Sm5Ga3 (P4/ncc): calculated and measured properties

Volume
- calculated, r²SCAN: 27.15 Å³/atom
- lab: 26.99 Å³/atom (293 K, diffraction)